First-principles data

[PET-OMat-S (machine-learned potential)] SnTiWTe₆ (Cm): volume = 29 Å³/atom
[PBE] In₆Se₇ (P2₁/m): volume = 27 Å³/atom; vs measured: In6Se7 (P21): volume = 25.55 Å³/atom (diffraction)